DFT results

* (10-2) K<sub>2</sub>AuHg surface (space group P2<sub>1</sub>/m, #11): DFT (r2SCAN) work function 2.24 eV
* Ca<sub>2</sub>BiO<sub>2</sub>(AsO<sub>4</sub>) (space group Cmc2<sub>1</sub>, #36), neutral vacant oxygen site (Va<sub>O</sub>): r2SCANh change of the net moment by a vacancy 0.00 μB
* (110) FeCo surface (space group Fd-3m, #227): DFT (r2SCAN) surface energy 2.55 J/m2
* Sr<sub>3</sub>Ga<sub>2</sub>O<sub>6</sub> (space group R-3, #148): DFT (r2SCAN) density 4.64 g/cm³, energy above competing phases 45 meV/atom, cohesive energy 5.18 eV/atom
* AlSbO<sub>4</sub> (space group I4<sub>1</sub>md, #109): DFT (r2SCAN) theoretical band gap 2.35 eV
* Mg<sub>26</sub>SnSe<sub>27</sub> (space group Fm-3m, #225): r2SCANh formation energy -1.45 eV/atom
* CsNdCdTe3 (space group Cmcm): HSE06+D3 (remark: 4f levels left out) theoretical least direct gap 2.11 eV, theoretical band gap with spin-orbit coupling 1.75 eV
* (-111) ScIn<sub>28</sub>Ga<sub>3</sub>O<sub>48</sub> surface (space group P-1, #2): DFT (r2SCAN) surface energy 1.00 J/m2
* alumotantite (AlTaO<sub>4</sub>): DFT (r2SCAN) volume 10.0 Å³/atom [observed: volume 10.06 Å³/atom (diffraction)]
* (111) Mn<sub>2</sub>Al<sub>13</sub> surface (space group P-1, #2): DFT (r2SCAN) (remark: perhaps lowered by a distortion) surface energy 1.19 J/m2
* TlCu<sub>7</sub>In<sub>8</sub>S<sub>16</sub> (space group P1, #1), spin polarization neglected: r2SCANh density 4.91 g/cm³
* Ge<sub>2</sub>N<sub>3</sub>H (space group Cmc2<sub>1</sub>, #36): hybrid DFT (HSE06) theoretical band gap 4.57 eV
* Hg2SiS4 (space group I-4), (001) surface: r2SCAN+rVV10 surface energy 0.42 J/m2
* Hf<sub>11</sub>N<sub>12</sub> (space group P-1, #2): DFT (PBEsol) magnetic moment 0.00 μB/atom
* BaNiSn<sub>3</sub> (space group I4mm, #107): DFT (r2SCAN) formation energy -0.49 eV/atom
* V<sub>2</sub>B (space group I4/mcm, #140): DFT (r2SCAN) density 6.00 g/cm³, energy above competing phases 55 meV/atom, cohesive energy 5.79 eV/atom, states at Fermi level 0.58 per eV per atom
* ZnBeSi2N4 (space group I-4): the study of doping limits (r2SCAN, against HSE06's band edges) n-type doping limit below the conduction-band bottom 0.57 eV, p-type doping limit above the valence-band top 2.01 eV, lower doping limit 0.57 eV
* Ti<sub>3</sub>Cu<sub>4</sub> (space group I4/mmm, #139): DFT (r2SCAN) formation energy -0.14 eV/atom [observed: formation enthalpy -68 kJ/mol, or -0.1 eV/atom (calorimetry)]
* (10-11) ThAl<sub>3</sub> surface (space group P6<sub>3</sub>/mmc, #194): DFT (r2SCAN) work function 3.97 eV
* kesterite Cu<sub>2</sub>ZnSnSe<sub>4</sub>: r2SCAN+rVV10 elongation of the equilibrium shape 1.13, flatness of the equilibrium shape 1, share of the equilibrium shape on its main form of face 39 %, mean surface energy of the equilibrium shape 0.59 J/m², formation energy of a 5 nm particle -0.355 eV per atom, sphericity of the equilibrium shape 0.95
* Sr4CaO5 (space group I4/m): G0W0 with spin-orbit coupling theoretical band gap 5.73 eV
* (010) NaSr<sub>2</sub>Ga<sub>7</sub> surface (space group C222, #21): DFT (r2SCAN) work function 2.50 eV
* CaZrSb (space group I4/mmm), (001) surface: DFT (r2SCAN) surface energy 0.45 J/m2
* CaFe<sub>4</sub>Al<sub>8</sub> (space group I4/mmm, #139): DFT (r2SCAN) largest atomic moment 2.13 μB, magnetisation 0.48 T, size of the spin polarisation at Fermi level 35 %, lead of parallel spins over the best other order 26 meV per magnetic atom [observed: ordered moment 0.714 μB (for Fe, 4 K, neutron powder diffraction)]
* Pd<sub>8</sub>Au<sub>2</sub>Al (space group C2/m, #12): DFT (r2SCAN) formation energy -0.29 eV/atom
* tetragonal PbTiO3 (space group P4mm): r2SCAN+rVV10 formation energy -2.60 eV/atom [observed: formation enthalpy -1194 kJ/mol (298 K, Kubaschewski's thermochemical tables)]
* InAl<sub>2</sub>As<sub>3</sub> (space group Cc, #9): r2SCAN+rVV10 density 4.48 g/cm³, energy above competing phases 3 meV/atom, cohesive energy 3.74 eV/atom
* dimorphite (As<sub>4</sub>S<sub>3</sub>), (010) facet: r2SCAN+rVV10 surface energy 0.15 J/m2
* CdZnSeS (space group R3m, #160): HSE06+D3 volume 23.3 Å³/atom
* In<sub>2</sub>TeSe<sub>2</sub> (space group Cc, #9): the study of doping limits (r2SCAN, against HSE06's band edges) p-type doping limit above the valence-band top -0.11 eV, n-type doping limit below the conduction-band bottom -0.47 eV
* (110) Gd<sub>3</sub>InO surface (space group Pm-3m, #221): DFT (r2SCAN) work function 3.04 eV
* (100) NaCl-type SrO surface: DFT (r2SCAN) ionization potential 3.75 eV